Calculated properties

Measurements on FeNi (P4/mmm) find a volume of 11.49 Å³/atom (diffraction).
Q: What does GGA-PBE give for FeNi [C2/m]?
A: The volume is 11 Å^3/atom.

Task: estimate the SCAN result for Ga substituting for Pb in PbNbO3 [Pm-3m] (1 in 8).
Answer: DOS within ~0.4 eV of EF 0.367 states/eV per atom